Calculated properties

Sr2NiCu (Amm2, orthorhombic) / r2SCAN meta-GGA / electron-phonon coupling constant λ 0.182 / electron MFP at 300 K 12.83 nm
Hf2CN (Pmma, orthorhombic) / DFT (PBEsol) / electron-phonon coupling constant λ 0.734 / electron MFP at 300 K 4.684 nm
HfGe2 (Fddd, orthorhombic), keeping the TiGe2 lattice / r2SCAN meta-GGA / electron-phonon coupling constant λ 0.326 / electron MFP at 300 K 14.13 nm
TaPt2 (Cmcm, orthorhombic) / DFT (PBEsol) / electron-phonon coupling constant λ 0.348 / electron MFP at 300 K 8.059 nm
W6PtGa (Pm-3, cubic) / r2SCAN meta-GGA / electron-phonon coupling constant λ 0.319 / electron MFP at 300 K 5.927 nm
cubic Zr2C (Fd-3m, cubic) / r2SCAN meta-GGA / electron-phonon coupling constant λ 0.161 / electron MFP at 300 K 13.28 nm
Ca2AgAu (Amm2, orthorhombic) / r2SCAN meta-GGA / electron-phonon coupling constant λ 0.310 / electron MFP at 300 K 11.32 nm
NbTiGeSi3 (C2, monoclinic), keeping the HfTiGeSi3 lattice / DFT (PBEsol) / electron-phonon coupling constant λ 0.207 / electron MFP at 300 K 16.52 nm
TaHfSi (Fmmm, orthorhombic), keeping the TaNbSi lattice / DFT (PBEsol) / electron-phonon coupling constant λ 0.341 / electron MFP at 300 K 6.559 nm
CuPtSb (F-43m, cubic) / r2SCAN meta-GGA / electron-phonon coupling constant λ 1.313 / electron MFP at 300 K 3.314 nm
TiW2Pt (Ama2, orthorhombic) / r2SCAN meta-GGA (remark: doubtful) / electron-phonon coupling constant λ 1.278 / electron MFP at 300 K 1.453 nm
Cu (Fm-3m, cubic), +0.5% isotropic strain within the (110) plane / DFT (PBEsol) / electron-phonon coupling constant λ 0.121 / electron MFP at 300 K 40.54 nm [experiment: unstrained Cu (Fm-3m): electron–phonon coupling constant = 0.08 (femtosecond pump-probe reflectivity)]
Y2Si3 (Fdd2, orthorhombic), keeping the Sc2Si3 lattice / r2SCAN meta-GGA / electron-phonon coupling constant λ 0.226 / electron MFP at 300 K 10.33 nm
W2Nb2CN3 (Amm2, orthorhombic), keeping the Ta2Nb2CN3 lattice / DFT (PBEsol) / electron-phonon coupling constant λ 0.279 / electron MFP at 300 K 10.90 nm
WVSiGe3 (Amm2) / r2SCAN meta-GGA / electron-phonon coupling constant λ 0.225 / electron MFP at 300 K 10.12 nm
orthorhombic NiGe, uniaxial [010] strain of +3% / DFT (PBEsol) / electron-phonon coupling constant λ 0.194 / electron MFP at 300 K 14.43 nm
ScYPt2 (Amm2, orthorhombic) / r2SCAN meta-GGA / electron-phonon coupling constant λ 0.369 / electron MFP at 300 K 6.060 nm
Lu4O (Pm-3m, cubic) / r2SCAN meta-GGA / electron-phonon coupling constant λ 0.904 / electron MFP at 300 K 1.579 nm
NbW (Cmmm, orthorhombic) / DFT (PBEsol) / electron-phonon coupling constant λ 0.272 / electron MFP at 300 K 16.31 nm
Hf2NbPt (Fm-3m, cubic) / r2SCAN meta-GGA / electron-phonon coupling constant λ 0.588 / electron MFP at 300 K 3.322 nm
L21 TiCu2Al / DFT (PBEsol) / electron-phonon coupling constant λ 0.282 / electron MFP at 300 K 7.052 nm
Zr3Pd (Pm-3n) / r2SCAN meta-GGA (remark: doubtful) / electron-phonon coupling constant λ 1.391 / electron MFP at 300 K 1.258 nm
orthorhombic WP, uniaxial [100] strain of +2% / DFT (PBEsol) / electron-phonon coupling constant λ 0.442 / electron MFP at 300 K 4.744 nm [experiment: unstrained WP (Pnma): electron–phonon coupling constant = 0.453 (single crystal, by McMillan's formula, McMillan formula)]
body-centered cubic V / r2SCAN meta-GGA (remark: doubtful) / electron-phonon coupling constant λ 1.925 / electron MFP at 300 K 1.331 nm [experiment: electron–phonon coupling constant = 0.6 (empirical, from tunnelling, Tc and specific heat)]
IrLiIn2 (Fm-3m) / r2SCAN meta-GGA / electron-phonon coupling constant λ 0.409 / electron MFP at 300 K 11.59 nm
V2CN (Amm2, orthorhombic) / r2SCAN meta-GGA / electron-phonon coupling constant λ 0.557 / electron MFP at 300 K 3.423 nm
ordered Ba0.5Sr0.5Mg2 (F-43m, cubic) / r2SCAN meta-GGA / electron-phonon coupling constant λ 0.452 / electron MFP at 300 K 4.881 nm
B33 HfNi (Cmcm, orthorhombic) / r2SCAN meta-GGA (remark: doubtful) / electron-phonon coupling constant λ 0.394 / electron MFP at 300 K 6.387 nm
ZrTiSi (Ima2, orthorhombic) / r2SCAN meta-GGA / electron-phonon coupling constant λ 0.241 / electron MFP at 300 K 8.252 nm
CaCuAg (Imma, orthorhombic) / DFT (PBEsol) (remark: doubtful) / electron-phonon coupling constant λ 0.360
NbVTa2 (Fm-3m, cubic), keeping the NbVMo2 lattice / DFT (PBEsol) / electron-phonon coupling constant λ 1.039 / electron MFP at 300 K 3.017 nm
Hf2ZrAlC4 (Pmmm, orthorhombic) / r2SCAN meta-GGA / electron-phonon coupling constant λ 0.468 / electron MFP at 300 K 6.235 nm